SnTiSrBaO₆ [Pmmm], at 2.5 GPa by GGA-PBE -> calculated electronic band gap 2.54 eV
Sr₄ZrTi₃O₁₂ (strontium zirconium titanium oxide) [Pmmm], at 6 GPa by HSE06 -> calculated electronic band gap 3.62 eV
Na₃HfF₈ (sodium hafnium fluoride) [Cmcm], -3% (010) biaxial strain by GGA-PBE -> calculated electronic band gap 0.00 eV
NaLiBa6N2 [P-6m2], +1% biaxial strain in the (0001) plane by PW91 -> calculated electronic band gap 0.00 eV
Al₂Sc₂InYN₆ [C2], -0.8% uniaxial deformation along [010] by rSCAN -> calculated electronic band gap 1.92 eV
SnSiO₄ [P6₃] by PBE+D3(BJ) -> calculated electronic band gap 3.07 eV
Tl₂ClI [Amm2] by r²SCAN -> calculated electronic band gap 1.91 eV
wurtzite BeSe [P6₃mc] by HSE06@PBE -> calculated electronic band gap 4.07 eV; vs expt.: BeSe (adamantine, F-43m): band gap 4.3 eV (300 K)
alpha-PbO2-type SnO₂ [Pbcn] by LDA -> calculated electronic band gap 1.02 eV; vs expt.: SnO2 (Pbcn): band gap 3.74 eV (film, optical transmission)
Al4TeSe2S [P3m1] by PBE0 -> calculated electronic band gap 2.02 eV
PbZnTe₂ (lead zinc telluride) [R3̄m], at 4 GPa by GGA-PBEsol -> calculated electronic band gap 0.00 eV
MoSSe [P6̄m2], +0.5% uniaxial deformation along [0001] by LDA -> calculated electronic band gap 0.73 eV; vs expt.: MoSSe (P3m1): optical gap 1.68 eV (film, 1 layer, photoluminescence)
thortveitite-type In₂Ge₂O₇ [C2/m], -0.5% uniaxial deformation along [001] by HSE06@PBE -> calculated electronic band gap 3.78 eV; vs expt.: unstrained In2Ge2O7 (C2/m): band gap 4.43 eV
2H-WSe₂, at 6 GPa by GW (G0W0 from LDA) (remark: doubtful) -> calculated electronic band gap 0.73 eV; vs expt.: WSe2 (2H, P63/mmc) at ambient pressure: band gap 1.2 eV (bulk, indirect)
Ag₂ClI [P4mm] by PBEsol0 -> calculated electronic band gap 2.65 eV
paraelectric SbSI by r2SCAN+D3(BJ) -> calculated electronic band gap 1.90 eV; vs expt.: optical gap 1.95 eV (paraelectric, 300 K, optical absorption edge)
Cd2Hg2ZnTe5 [R3m] by LDA -> calculated electronic band gap 0.00 eV
monoclinic ZrLi₂O₃ [C2/c], +1.5% (001) biaxial strain by HSE06@PBE -> calculated electronic band gap 5.84 eV; vs expt.: unstrained ZrLi2O3 (C2/c): smallest direct gap 5.5 eV (powder, UV-vis diffuse reflectance)
ilmenite-type LiNbO3 [R-3], -2.4% biaxial strain in the (0001) plane by GGA-PBEsol -> calculated electronic band gap 3.94 eV; vs expt.: unstrained LiNbO3 (trigonal, R3c): band gap 4.0 eV
Zr₃TiS₂Se₆ [Pm] by PBE+D3(BJ) -> calculated electronic band gap 0.00 eV
NbTaLiNaO₆ [R3], +1.5% (0001) biaxial strain by HSE06@PBE -> calculated electronic band gap 4.99 eV
SiWO₅ [Pm], +1.5% (001) biaxial strain by rev-vdW-DF2 -> calculated electronic band gap 2.66 eV
HgZnTe2 [P3m1] by LAK -> calculated electronic band gap 0.24 eV
Ga2SeS [P-6m2], +2% uniaxial strain along [1-100] by PBE+D3(BJ) -> calculated electronic band gap 0.86 eV